| compound | space group | system | method | remark | result | expt. |
|---|---|---|---|---|---|---|
| CoPtSi2 | Pmc21 | - | DFT-PBEsol | - | min. optical phonon freq. at Γ (imag. as negative) 93.00 1/cm | - |
| SnGeO4 | #8 | - | optPBE-vdW | - | electron band mass 0.19 m0 | - |
| C5FeO5 | #15 | under an applied pressure of 4 GPa | SOGGA | doubtful | orientationally averaged effective hole mass (harmonic average) 4.925 m0 | - |
| W2Ru5 | R-3m | - | GAM | - | density of states N(E) averaged over approximately E_F ± 0.2 eV 1.155 states/eV per atom | - |
| LiH3O2 | #12 | under biaxial strain of +1.5% in the (001) plane | DFT (LDA) | - | energy relative to the unstrained structure 0.614 meV per atom; direction-averaged in-plane stress σ_ip (positive for tension) 0.972 GPa | - |
| YTiVIr2 intermetallic | #119 | - | DFT-HSE06 | - | min. optical phonon freq. at Γ (imag. as negative) 117.4 1/cm | - |
| Cd5OTe4 | #119 | - | DFT-r2SCAN | - | computed min. direct gap 0.863 eV | - |
| silver zinc indium selenide AgZn2InSe4 | #6 | - | DFT-PBEsol | - | VRH shear modulus G 18.51 GPa; polycrystalline Young's modulus (Hill) 50.13 GPa; Poisson's ratio (Voigt–Reuss–Hill average) 0.354; polycrystalline longitudinal sound velocity 3.826 km s⁻¹; polycrystalline transverse sound velocity 1.819 km s⁻¹; elastic Debye temperature θ_D 208.8 K | - |
| NdCuGa3 | I4mm | - | DFT-r2SCAN | - | density of states N(E) averaged over approximately E_F ± 0.2 eV 0.618 states/eV per atom; spin polarization near E_F 52.85 %; maximum site-projected spin moment 3.186 Bohr magnetons | ordered moment 2.33 μB (single crystal, for Nd, 0.3 K, single-crystal neutron diffraction) |
| lithium gold hydride LiAuH2 | #166 | - | DFT-r2SCAN | - | E_f -0.30 eV atom⁻¹ | - |
| V5Ru4Co intermetallic | #123 | - | PET-OMat-S (machine-learned potential) | - | VRH shear modulus G 70.04 GPa; polycrystalline Young's modulus (Hill) 189.5 GPa; elastic stiffness constant C11 290.1 GPa; elastic stiffness constant C12 184.9 GPa; elastic stiffness constant C13 184.3 GPa; elastic stiffness constant C33 247.9 GPa | - |
| Cr3Si-type AlNb3 | - | -0.5% strain applied along the [001] axis | TASK | - | density of states N(E) averaged over approximately E_F ± 0.2 eV 1.341 states/eV per atom | - |